Within vdW-DF3-opt2, rucklidgeite (Bi2PbTe4) is found to have a volume of 34 A^3/atom.
brownmillerite-type In2Sr2O5 was studied in r2SCANh, where its static dielectric constant equals 13.
Within r2SCAN, Sc6IrZnO [F-43m] is found to have a density ρ of 5.54 g cm⁻³, a formation energy with respect to competing phases of 183 meV/atom, an E_coh per atom of 4.93 eV/atom and an electronic DOS g(EF) of 1.08 per eV per atom.
Within r2SCAN+rVV10, Ni2Gd2Cl [P63/mmc] is found to have a density ρ of 7.44 g cm⁻³, a formation energy with respect to competing phases of 15 meV/atom, an E_coh per atom of 4.89 eV/atom and an electronic DOS g(EF) of 0.79 per eV per atom.
Within r2SCAN, PtZr2Si2(110) surface [Immm] is found to have a vacuum work function of 4.7 eV.
CdCu2SiTeSe3 [Cm] was studied in r2SCAN, where its density ρ equals 5.53 g cm⁻³, its formation energy with respect to competing phases equals 21 meV/atom and its E_coh per atom equals 3.32 eV/atom.
MnNbGe [P-62m] was studied in r2SCAN, where its volume equals 15 A^3/atom. In the lab, MnNbGe (P-62m) shows a volume of 14.94 Å³/atom (diffraction).
Zr4InN3 [P63/mmc] was studied in r2SCAN, where its √⟨v_F²⟩ equals 3.63 10⁵ m/s, its ωp,a equals 2.41 eV, its plasma frequency for light polarized along b equals 2.41 eV and its unscreened plasma frequency along c equals 2.56 eV.
ScTlS2 [P63/mmc] was studied in r2SCAN+rVV10, where its net magnetic moment μ equals 0.0 μB/atom.
Within r2SCAN+D4, Nb2Te [P4/nmm] is found to have a volume of 22 A^3/atom.
AlRbF4 [P-62m] was studied in r2SCAN+rVV10, where its net magnetic moment μ equals 0.0 μB/atom.
Within DD-r2SCANH, Al2BeSiN4 [I-42m] is found to have a theoretical VBM–CBM gap of 5.7 eV.
Within r2SCAN, InPd3Mg2(02-21) surface [R-3m] is found to have a surface energy per unit area of 1.0 J m-2.
Within r2SCAN, AlBaBO4 [R3] is found to have a theoretical VBM–CBM gap of 4.9 eV.
Within r2SCAN, ZnNiCa(0001) surface [P-62m] (NSP calculation) is found to have a surface energy per unit area of 0.8 J m-2.
Within rev-vdW-DF2, rhombohedral Al4C3 is found to have a net magnetic moment μ of 0.0 μB/atom.